Computed values

Calculations on AlGa₂As₃ (Imm2) (biaxially strained by +0.75% in the (001) plane) with PBEsol yield a lattice constant a of 4.044 Å and a lattice constant b of 12.12 Å.
As measured, WSSe (alloy, P63/mmc) has an optical gap of 1.77 eV (1 layer, micro-photoluminescence peak). Calculations on a sheet of 2H-WSSe (P63mc) (3 layers) with LDA yield a computed smallest direct gap of 0.719 eV.
With PBE, we obtain for Ge5Si (Imm2) a lattice constant a of 4.042 Å, a lattice constant b of 12.12 Å, a lattice constant c of 5.707 Å, a density of 4.650 g/cm³, a mean distance to the nearest neighbour of 2.453 Å and a shortest distance between two atoms other than H of 2.432 Å.
With LDA, we obtain for Ge₄SiC (P3m1) a density of states within about 0.4 eV of the Fermi level of 0.123 states/eV per atom.
With PBE+D3(BJ), we obtain for a neutral Se antisite on the S site (site 3 of 3) in W₂Nb₂S₃Se₅ (P3m1) (36-atom supercell) (remark: doubtful) a density of states within about 0.4 eV of the Fermi level of 0.368 states/eV per atom.
Calculations on In2PSb (P3m1) with r²SCAN yield a density of states within about 0.2 eV of the Fermi level of 0.027 states/eV per atom.
With PBEsol, we obtain for a (11-20)-oriented Al₂GaSb₃ surface (P3m1) (6.5-Å-thick slab) a work function of 4.81 eV.
With LDA, we obtain for the (010) surface of Ir3Rh (C2/m) (5.4 Å film) a work function of 4.88 eV.
With HSE06, we obtain for a (110)-oriented zinc-blende titanium carbide surface (14.9-Å-thick slab) a computed smallest direct gap of 0.922 eV.
With PBEsol, we obtain for Cd₆S₅Te (P3m1) (remark: doubtful) a shear modulus (Hill average) of 12.86 GPa, a Young's modulus (Hill average) of 35.90 GPa, an elastic constant C11 of 73.31 GPa, an elastic constant C12 of 55.52 GPa, an elastic constant C13 of 41.86 GPa and an elastic constant C33 of 90.62 GPa.
With PBE, we obtain for a (001)-oriented scheelite-type zirconium germanate surface (5.3-Å-thick slab) a mean distance to the nearest neighbour of 1.857 Å, a distance between the film's outermost nuclei of 4.422 Å and a shortest distance between two atoms of 1.812 Å.
With PBE, we obtain for a (11-20)-oriented CuPt-ordered In₀.₅Ga₀.₅As surface (4.2-Å-thick slab) an electron affinity of 3.67 eV.
Calculations on a (110)-oriented InSc₂Y₂N₅ surface (I4mm) (7.0-Å-thick slab) with PBE yield an electron affinity of 2.25 eV.
Calculations on a (110)-oriented Ni₂CoFe₂ surface (I4mm) (6.9-Å-thick slab) with MEAM (force field) yield a surface energy of 2.09 J/m².
Calculations on Zn₃HgCdS₅ (R3m) with PBEsol yield a mean electron effective mass of 0.12 electron masses.
Calculations on a (100) surface slab of silica (thickness of about 8 Å, with substitution of the outermost O by Se) with HSE06 yield a computed smallest direct gap of 4.763 eV.
With PBE, we obtain for a (10-10)-oriented yttrium fluoride surface (P-3m1) (10.2-Å-thick slab) a computed band gap of 7.01 eV.
In the lab, BN (hexagonal (layered), P63/mmc) shows a smallest direct gap of 6.42 eV (film, 300 K, photocurrent excitation spectroscopy). With r²SCAN+rVV10, we obtain for a 2D sheet of boron nitride (P-6m2) (layer count 4) a computed smallest direct gap of 5.111 eV.
With vdW-DF-cx, we obtain for a (110)-oriented Ni₂PtFe surface (Pmmm) (4.1-Å-thick slab) a net magnetic moment of 1.18 μB per atom.
With r²SCAN+D3(BJ), we obtain for a neutral Ga antisite on the Te site (next to 3 Ga) in Ga₃InTe₂Se₂ (P3m1) (32-atom supercell) (remark: doubtful: the moment doesn't fit the electron count, so bands are partly filled on this k-mesh) a computed gap between filled and empty levels of 0.000 eV.
Calculations on the (001) surface of FePtSi2 (P21) (14.1 Å film) with WC (remark: doubtful) yield a work function of 4.89 eV.
With PBE, we obtain for the (110) surface of zinc-blende SiGe (F-43m) (9.8 Å film, hydrogen-capped) an electron affinity of 3.35 eV.
With PET-OMat-S (machine-learned potential), we obtain for ordered Sc₀.₈Ga₀.₂N (C2/m) (remark: without LO-TO splitting) a highest zone-center phonon frequency of 603 cm⁻¹.
Calculations on ordered PbS₀.₄Se₀.₆ (C2/m) with PBE yield a lowest optical phonon at the zone centre (negative if imaginary) of 20.52 cm⁻¹.